Within r²SCAN, hexagonal V₄AuAlSi₂ (P-6m2) is found to have a crystal density of 6.552 g/cm3, an average nearest-neighbor distance of 2.432 Å, a lattice constant a of 3.272 Å, a lattice parameter c of 13.22 Å and a Si-site bond length averaged over the 6 nearest neighbours of 2.350 Å.
orthorhombic Pb₃ZnHg₂Te₆ (Cmmm) was studied in r²SCAN, where its crystal density equals 8.238 g/cm3, its average nearest-neighbor distance equals 2.947 Å, its lattice constant a equals 6.412 Å, its lattice constant b equals 18.25 Å, its lattice parameter c equals 6.387 Å and its Zn-site bond length averaged over the 6 nearest neighbours equals 3.031 Å.
tetragonal SmMn₂Ga₂ (I4/mmm) was studied in PBEsol (remark: not the ground state), where its crystal density equals 7.561 g/cm3, its average nearest-neighbor distance equals 2.592 Å, its lattice constant a equals 3.974 Å, its lattice parameter c equals 11.12 Å and its Ga-site bond length averaged over the 5 nearest neighbours equals 2.500 Å.
trigonal ordered Cd₀.₂₅Mg₀.₅Zn₀.₂₅S (P3m1) was studied in PBEsol, where its crystal density equals 3.310 g/cm3, its average nearest-neighbor distance equals 2.409 Å, its lattice constant a equals 3.971 Å, its lattice parameter c equals 13.03 Å and its Mg-site bond length averaged over the 4 nearest neighbours equals 2.436 Å.
Within r²SCAN, tetragonal Zn₂PbTe₄ (I-42m) is found to have a crystal density of 6.167 g/cm3, an average nearest-neighbor distance of 2.693 Å and a lattice constant a of 6.024 Å.
Within r²SCAN, CdZrN2 (I41/amd) is found to have a crystal density of 7.396 g/cm3, an average nearest-neighbor distance of 2.235 Å, a lattice constant a of 4.561 Å, a lattice parameter c of 10.00 Å and a Zr-site bond length averaged over the 6 nearest neighbours of 2.270 Å.
RbNa2Bi (Cmcm) was studied in PBEsol, where its crystal density equals 3.526 g/cm3, its average nearest-neighbor distance equals 3.326 Å, its lattice constant a equals 5.404 Å, its lattice constant b equals 13.13 Å, its lattice parameter c equals 9.036 Å and its min. NN distance for Bi equals 3.206 Å.
hexagonal tantalum(III) nitride (P6₃/mmc) was studied in r²SCAN, where its crystal density equals 15.03 g/cm3, its average nearest-neighbor distance equals 2.219 Å, its lattice constant a equals 2.937 Å, its lattice parameter c equals 11.53 Å and its Ta-site bond length averaged over the 6 nearest neighbours equals 2.226 Å. When TaN (phase not stated) is measured, the density is 14.4 g/cm³.
cubic TaCoSi (F-43m) was studied in r²SCAN, where its crystal density equals 10.17 g/cm3, its average nearest-neighbor distance equals 2.422 Å, its lattice constant a equals 5.593 Å and its min. NN distance for Co equals 2.422 Å.
rhombohedral Ti₃NbC₂N₂ (R-3m) was studied in r²SCAN, where its crystal density equals 5.907 g/cm3, its average nearest-neighbor distance equals 2.145 Å, its lattice constant a equals 3.061 Å, its lattice parameter c equals 29.99 Å and its Ti-site bond length averaged over the 6 nearest neighbours equals 2.149 Å.
Within PBEsol, orthorhombic RhPt₃ (Pmmn) is found to have a crystal density of 19.38 g/cm3, an average nearest-neighbor distance of 2.708 Å, a lattice constant a of 4.606 Å, a lattice constant b of 5.437 Å, a lattice parameter c of 4.707 Å and a Pt-site bond length averaged over the 12 nearest neighbours of 2.753 Å.
monoclinic ordered Sr₀.₅Ca₀.₅Sb₂O₄ (Cm) was studied in r²SCAN+D3(BJ), where its crystal density equals 5.142 g/cm3, its average nearest-neighbor distance equals 2.025 Å, its lattice constant a equals 19.20 Å, its lattice constant b equals 4.112 Å, its lattice parameter c equals 6.126 Å and its interaxial angle β in the conventional cell equals 97.28 degrees.
monoclinic Al₇P₂As₃Sb₂ (Cm) was studied in r²SCAN, where its crystal density equals 3.574 g/cm3, its average nearest-neighbor distance equals 2.452 Å, its lattice constant a equals 29.13 Å, its lattice constant b equals 4.072 Å, its lattice parameter c equals 5.747 Å and its interaxial angle β in the conventional cell equals 101.4 degrees.
tetragonal Pd₁₂AuPb₃ (P4/mmm) was studied in r²SCAN, where its crystal density equals 13.10 g/cm3, its average nearest-neighbor distance equals 2.842 Å, its lattice constant a equals 4.065 Å, its lattice parameter c equals 16.08 Å and its Pb-site bond length averaged over the 12 nearest neighbours equals 2.875 Å.
Fe10SnGe (C2/m) was studied in r²SCAN, where its crystal density equals 8.241 g/cm3, its average nearest-neighbor distance equals 2.476 Å, its lattice constant a equals 8.314 Å, its lattice constant b equals 8.379 Å, its lattice parameter c equals 4.805 Å and its interaxial angle β in the conventional cell equals 115.5 degrees.
Within r²SCAN, monoclinic Ga₂AlB₂As₅ (Cm) (Cm order with 50% unlike pairs) is found to have a crystal density of 4.953 g/cm3, an average nearest-neighbor distance of 2.217 Å, a lattice constant a of 6.487 Å, a lattice constant b of 19.04 Å, a lattice parameter c of 6.487 Å and an interaxial angle β in the conventional cell of 109.6 degrees.
hexagonal Cu₄AlGaO₇ (P6₃/mmc) was studied in r²SCAN, where its crystal density equals 5.519 g/cm3, its average nearest-neighbor distance equals 1.926 Å, its lattice constant a equals 3.097 Å, its lattice parameter c equals 33.52 Å and its Cu-site bond length averaged over the 4 nearest neighbours equals 1.947 Å.
rhombohedral TiMoCN (R3m) was studied in r²SCAN, where its crystal density equals 7.024 g/cm3, its average nearest-neighbor distance equals 2.124 Å, its lattice constant a equals 3.036 Å, its lattice parameter c equals 15.09 Å and its Mo-site bond length averaged over the 6 nearest neighbours equals 2.187 Å.
Within r²SCAN, MnCo2Ge (Fm-3m) (+0.8% biaxial strain in the (001) plane) is found to have a crystal density of 8.800 g/cm3, an average nearest-neighbor distance of 2.469 Å, a shortest Ge–X distance (X in the first shell) of 2.469 Å, a maximum distance from Ge to its first-shell neighbors of 2.469 Å and an εzz (z normal to the (001) plane) of -0.841 %.
tetragonal AgAlPbTe₄ (I-4) was studied in r²SCAN, where its crystal density equals 5.801 g/cm3, its average nearest-neighbor distance equals 2.697 Å, its lattice constant a equals 6.369 Å, its lattice parameter c equals 12.03 Å and its Pb-site bond length averaged over the 4 nearest neighbours equals 2.895 Å.
Within r²SCAN, tetragonal TaAuCu (P4/nmm) is found to have a crystal density of 15.40 g/cm3, an average nearest-neighbor distance of 2.732 Å, a lattice constant a of 2.796 Å, a lattice parameter c of 12.18 Å and an Au-site bond length averaged over the 12 nearest neighbours of 2.845 Å.
rhombohedral Cr₃Fe₃Ge₂ (R32) was studied in PBEsol, where its crystal density equals 8.567 g/cm3, its average nearest-neighbor distance equals 2.306 Å, its lattice constant a equals 6.332 Å, its lattice parameter c equals 7.850 Å and its Fe-site bond length averaged over the 14 nearest neighbours equals 2.617 Å.
Within r²SCAN, hexagonal LaPt₂Ga (P6₃/mmc) is found to have a crystal density of 11.97 g/cm3, an average nearest-neighbor distance of 2.747 Å, a lattice constant a of 4.393 Å, a lattice parameter c of 9.938 Å and a Pt-site bond length averaged over the 11 nearest neighbours of 2.964 Å.
Within r²SCAN, C40 titanium disilicide is found to have a crystal density of 4.113 g/cm3, an average nearest-neighbor distance of 2.564 Å, a lattice constant a of 4.710 Å, a lattice parameter c of 6.559 Å and a Ti-site bond length averaged over the 10 nearest neighbours of 2.666 Å. As measured, TiSi2 (Fddd) has a density of 4.043 g/cm³. As measured, TiSi2 (P6422) has a = 4.69, c = 6.49 Å (film, Bragg-Brentano X-ray diffraction).
Within PBEsol, trigonal trizinc diarsenide (P-3m1) is found to have a crystal density of 6.406 g/cm3, an average nearest-neighbor distance of 2.563 Å, a lattice constant a of 3.961 Å, a lattice parameter c of 6.601 Å and an As-site bond length averaged over the 7 nearest neighbours of 2.617 Å. Experiment gives Zn3As2 (phase not stated) a density of 5.62 g/cm³.
orthorhombic TiTe₅ (Cmmm) was studied in PBEsol, where its crystal density equals 6.723 g/cm3, its average nearest-neighbor distance equals 2.893 Å, its lattice constant a equals 3.889 Å, its lattice constant b equals 14.54 Å, its lattice parameter c equals 5.993 Å and its Ti-site bond length averaged over the 6 nearest neighbours equals 2.855 Å.
Y3Lu3Al2N (Fmm2) was studied in PBEsol, where its crystal density equals 7.000 g/cm3, its average nearest-neighbor distance equals 2.514 Å, its lattice constant a equals 9.266 Å, its lattice constant b equals 9.418 Å, its lattice parameter c equals 9.347 Å and its Y-site bond distance averaged over the first neighbor shell equals 2.352 Å.
Sn6Si3C (R3m) was studied in r²SCAN, where its crystal density equals 5.072 g/cm3, its average nearest-neighbor distance equals 2.510 Å, its lattice constant a equals 4.198 Å, its lattice parameter c equals 52.04 Å and its Sn-site bond distance averaged over the first neighbor shell equals 2.598 Å.
orthorhombic Zr₃GeAs (Cmcm) was studied in r²SCAN, where its crystal density equals 6.598 g/cm3, its average nearest-neighbor distance equals 2.634 Å, its lattice constant a equals 3.766 Å, its lattice constant b equals 12.33 Å, its lattice parameter c equals 9.135 Å and its As-site bond length averaged over the 6 nearest neighbours equals 2.637 Å.
Within HSE06, tetragonal strontium molybdate(VI) (I4₁/amd) is found to have a crystal density of 4.055 g/cm3, an average nearest-neighbor distance of 1.888 Å, a lattice constant a of 7.697 Å, a lattice parameter c of 6.845 Å and a Sr-site bond length averaged over the 8 nearest neighbours of 2.631 Å. In experiments on SrMoO4 (scheelite, I41/a), the density is 4.662 g/cm³.
Within r²SCAN, rhombohedral Hg₄Cd₃Se₂Te₅ (R3m) is found to have a crystal density of 6.823 g/cm3, an average nearest-neighbor distance of 2.768 Å, a lattice constant a of 4.570 Å, a lattice parameter c of 78.14 Å and a Cd-site bond length averaged over the 4 nearest neighbours of 2.789 Å.
monoclinic Fe₂Co₃Mn₄ (C2/m) was studied in PBEsol (remark: doubtful), where its crystal density equals 9.251 g/cm3, its average nearest-neighbor distance equals 2.407 Å, its lattice constant a equals 7.684 Å, its lattice constant b equals 3.442 Å, its lattice parameter c equals 7.280 Å and its interaxial angle β in the conventional cell equals 108.6 degrees.